Computed values

rVV10 gives CIN [R3m, no. 160] a V/N of 24.8 Å³/atom. DFT-HSE06 predicts that NaCl-type SnSe (uniaxially strained by -1.2% along [110]) has a V/N of 26.9 Å³/atom. In the lab, unstrained SnSe (Fm-3m) shows a volume of 27.27 Å³/atom (diffraction). DFT-HSE06 gives Ca6HfO8 [Fm-3m] a V/N of 14.5 Å³/atom. DFT-r2SCAN gives Sn₄PbSe₅ [I4/m, no. 87] (under 4 GPa pressure) a V/N of 26.0 Å³/atom. DFT-r2SCAN predicts that Sc2NiGa [P4/mmm] has a V/N of 17.1 Å³/atom. DFT-HSE06 gives kesterite Ag₂ZnSiS₄ (uniaxially strained by -0.8% along [110]) a V/N of 21.0 Å³/atom. DFT (LDA) predicts that ZrGa [P4/mmm, no. 123] has a V/N of 17.7 Å³/atom. As measured, ZrGa (I41/amd) has a volume of 19.20 Å³/atom (diffraction). WC gives PtIn₂ [Fm3̄m, no. 225] (uniaxially strained by +1.5% along [110]) a V/N of 22.1 Å³/atom. As measured, unstrained PtIn2 (Fm-3m) has a volume of 21.48 Å³/atom (diffraction). SevenNet-l3i5 (machine-learned potential) predicts that MgHfN₂ [R3̄m, no. 166] has a V/N of 11.4 Å³/atom. DFT-PBEsol gives PbHgSnS3 [P3m1] a V/N of 23.1 Å³/atom. TM gives AlGaPSb [Pmc2₁, no. 26] a V/N of 24.1 Å³/atom. DFT-r2SCAN gives Zr4Au3In [P4/mmm] a V/N of 20.0 Å³/atom. HSE12s+SOC gives ZnAl₂B₆ [P6/mmm, no. 191] a V/N of 8.6 Å³/atom. DFT (LDA) gives NaBiSTe [R3m] a V/N of 26.8 Å³/atom. PET-OMAD-S (machine-learned potential) gives SrCaAg2Cu2Si4 [C222] a V/N of 17.7 Å³/atom. DFT-HSE06 predicts that Na₃AgCl₃Br [Pm3̄m, no. 221] has a V/N of 23.4 Å³/atom.